Simulation summary

crystal; symmetry; system; functional; result; measured
LaNiRuB₂; I4̄m2; -; r2SCAN meta-GGA; "density 7.36 g/cm³; energy above competing phases 11 meV/atom; cohesive energy 5.99 eV/atom; states at Fermi level 0.39 per eV per atom"; -
Hg₄SeS₃; P3₁21; -; HSE06 hybrid DFT; calculated band gap 2.32 eV; -
C₄H₄N₈; P2₁/c; -; r2SCAN meta-GGA; volume 10.9 Å³/atom; volume = 10.39 Å³/atom (93 K, diffraction)
LaPd₂Zn₂; I4/mmm; -; r2SCAN meta-GGA; formation energy -0.66 eV/atom; -
Zr₂TaC₂; C2/c; (010) surface plane; r2SCAN meta-GGA; surface energy 2.56 J/m2; -
NaCaYCdF₈; I4̄m2; (112) surface plane; r2SCAN meta-GGA; ionization potential 8.55 eV; -
Hf2Fe7; C2/m; species: O2; r2SCAN meta-GGA; "energy given off on taking up O2 10.66 eV per molecule; mass that the first step takes up as O2 2.6 %"; -
RbSnS4; P21/c; -; r2SCAN+rVV10; "density 3.29 g/cm³; energy above competing phases -11 meV/atom; cohesive energy 3.48 eV/atom"; density = 3.29 g/cm³ (α, monoclinic, calculated from X-ray cell)
Li2ZnCl4; Pnma; -; r2SCAN+rVV10; formation energy -1.83 eV/atom; -
TaBSe; R3̄m; -; r2SCAN+D4; volume 15.2 Å³/atom; -
GdMn3V4O12; Im-3; -; r2SCAN+rVV10; formation energy -2.68 eV/atom; -
PbSnTe2; R-3m; (10-14) surface; r2SCAN meta-GGA; adsorption energy of whole H2 in r2SCAN -0.07 eV; -
Y₂Hf₂N₃; R3̄m; no spin; r2SCAN meta-GGA; "density 9.16 g/cm³; cohesive energy 6.64 eV/atom; states at Fermi level 0.447 per eV per atom"; -
Ag₄CuIr₃(SO₄)₈; P1̄; -; r2SCAN meta-GGA; bulk modulus 51 GPa; -
rutile-type zirconia; -; -; r2SCAN+rVV10; magnetic moment 0.00 μB/atom; -
Sc₂InSe; P6₃/mmc; neutral V(Se); r2SCAN+rVV10; change of the net moment by a vacancy 0.00 μB; -